Simulation summary

Task: estimate the DFT-HSE06 result for Cd4 Pb1 Se1 Te4 (I4/mmm, #139).
Answer: atomic volume 28 A^3/atom

Task: estimate the PET-MAD-S 1.6 (machine-learned potential) result for molybdenum phosphide (P-6m2, #187) ([1-100] axis strained uniaxially by +2.4%) (remark: without LO-TO splitting).
Answer: highest Γ-point phonon frequency 370 cm-1
In the lab, unstrained MoP (P-6m2) shows a highest zone-centre phonon of 409 cm⁻¹ (single crystal, Raman at room temperature).

Q: What does OFR2 give for Ta3 V1 W4 (Cmmm, #65)?
A: The average DOS within approximately ±0.2 eV of the Fermi level is 0.828 states/eV per atom.

Q: What does SevenNet-0 (machine-learned potential) give for hexagonal perovskite barium nickelate ([0001] axis strained uniaxially by -1%)?
A: The lowest zone-center optical phonon frequency (negative if imaginary) is 43.32 cm-1.

Q: What does MACE-MPA-0 (machine-learned potential) give for Co4 Ni1 Ta1 (F-43m, #216)?
A: The atomic volume is 12 A^3/atom.

Task: estimate the DFT-PBEsol result for TiVRu2N2 (Imm2).
Answer: lowest zone-center optical phonon frequency (negative if imaginary) 29.34 cm-1

Q: What does DFT-HSE06 give for Al5Ga (Cmmm)?
A: The average DOS within approximately ±0.2 eV of the Fermi level is 0.366 states/eV per atom.

Q: What does r2SCAN+rVV10 give for Hf1 La2 O6 Sr1 (R-3, #148)?
A: The enthalpy of formation is -3.6 eV/atom.

Q: What does DFT-HSE06 give for Zn2SiO4 (I-42m)?
A: The computed lowest direct band-gap energy E_dir is 5.117 eV and the directionally averaged hole effective mass (harmonic mean) is 1.775 m_e.
As measured, Zn2SiO4 (willemite, R-3) has a band gap of 5.4 eV.

Q: What does DFT-HSE06 give for scandium niobate (I4_1/amd, #141)?
A: The ρ is 4.298 g/cm3, the mean NN distance is 1.873 Å, the a-axis length is 6.879 Å, the c-axis length is 6.593 Å and the average of the 4 shortest interatomic distances from the Nb site is 1.830 Å.

Q: What does DFT-PBEsol give for Hf1 N6 Ta2 V3 (P-6m2, #187) (remark: doubtful)?
A: The ρph(300 K) along c is 57.23 uOhm cm.

Q: What does DFT-r2SCAN give for CdO (Fm-3m) (on the lattice of CaO)?
A: The average DOS within approximately ±0.2 eV of the Fermi level is 0.076 states/eV per atom.

Task: estimate the DFT-r2SCAN result for Ca2 Ge1 O6 Ti1 (Fm-3m, #225).
Answer: computed lowest direct band-gap energy E_dir 3.256 eV

Q: What does PBEsol+D3(BJ) give for InGa2AlO6 (R-3)?
A: The directionally averaged hole effective mass (harmonic mean) is 1.929 m_e.

Task: estimate the SCAN+rVV10 result for P1 Sc2 Se1 (R-3m, #166) (remark: doubtful: it includes the strain energy of another functional's geometry).
Answer: enthalpy of formation -1.8 eV/atom

Q: What does M08-HX give for ordered In0.5Ga0.125Al0.375As (P-4m2, #115)?
A: The computed lowest direct band-gap energy E_dir is 3.698 eV.

Q: What does DFT-r2SCAN give for FeB-type hafnium monosilicide?
A: The lowest zone-center optical phonon frequency (negative if imaginary) is 110.2 cm-1.

Q: What does DFT-PBEsol give for Ge2 Hf1 O8 Si1 (I-4m2, #119)?
A: The ρ is 6.255 g/cm3, the mean NN distance is 1.752 Å, the a-axis length is 6.486 Å, the c-axis length is 6.057 Å and the mean first-shell distance ⟨R⟩ for the Ge site is 1.982 Å.

Task: estimate the optB88-vdW result for Cl1 Cs1 F6 (R-3, #148) (biaxially strained by -0.8% in the (0001) plane).
Answer: atomic volume 16 A^3/atom

Q: What does PET-OMAD-S (machine-learned potential) give for MgAu2SiSe4 (I-42m)?
A: The enthalpy of formation is -0.3 eV/atom.

Q: What does PET-OMat-S (machine-learned potential) give for YPdAs (Pnma)?
A: The atomic volume is 19 A^3/atom.

Task: estimate the r2SCANh result for B1 K1 Na2 P2 (I4/mmm, #139).
Answer: computed lowest direct band-gap energy E_dir 2.643 eV

Q: What does DFT-HSE06 give for YGaAl2N4 (Pmm2) (+2.4% uniaxial strain along [010])?
A: The computed Eg is 3.2 eV.

Q: What does HISS give for Cl1 Cs1 I3 K1 Pd1 (Pm, #6)?
A: The compression modulus is 9 GPa.

Task: estimate the DFT-PBEsol result for aluminum arsenate (I4_1md, #109).
Answer: lowest zone-center optical phonon frequency (negative if imaginary) 153.8 cm-1, directionally averaged lattice thermal conductivity κL at 300 K 26.34 W/(m K), phonon thermal conductivity κph in the plane normal to c at 300 K 24.59 W/(m K), c-axis lattice thermal conductivity at 300 K 29.84 W/(m K) and directionally averaged lattice thermal conductivity at 300 K without isotope scattering 26.37 W/(m K)

Q: What does DFT-r2SCAN give for Au3 In1 Sc4 (R-3m, #166)?
A: The atomic volume is 20 A^3/atom.

Q: What does r2SCAN+D3(BJ) give for ordered MoSSe0.5Te0.5 (Cm, #8) (biaxially strained by -1% in the (100) plane)?
A: The a-axis length is 13.12 Å, the unit cell dimension b is 3.260 Å, the c-axis length is 5.634 Å, the ρ is 6.436 g/cm3, the mean NN distance is 2.471 Å and the minimum first-shell distance around S is 2.401 Å.

Q: What does HISS give for Sn1 Ta1 V2 (Cmcm, #63)?
A: The computed Eg is 0.0 eV.

Q: What does DFT-HSE06 give for As1 Br2 Ca1 Cl1 Pb2 (P4/mmm, #123) (fixed Pb2CaSbBr2Cl cell) (remark: without LO-TO splitting)?
A: The highest Γ-point phonon frequency is 125 cm-1.

Task: estimate the DFT-r2SCAN result for Ga1 Na1 Se2 (P-3m1, #164).
Answer: CBM effective mass 0.40 m_e

Q: What does DFT-HSE06 give for fluorite-type MgF2 (Fm-3m)?
A: The computed lowest direct band-gap energy E_dir is 9.410 eV.
When MgF2 (P42/mnm) is measured, the band gap is 12.0 eV.

Q: What does PET-OMat-S (machine-learned potential) give for Au3 P1 Y1 (P4mm, #99)?
A: The second-order elastic constant C44 is 8.36 GPa, the νH is 0.428, the polycrystalline longitudinal sound velocity is 2.931 km/s, the isotropic aggregate VS is 1.040 km/s and the Debye temperature derived from elastic moduli is 129.8 K.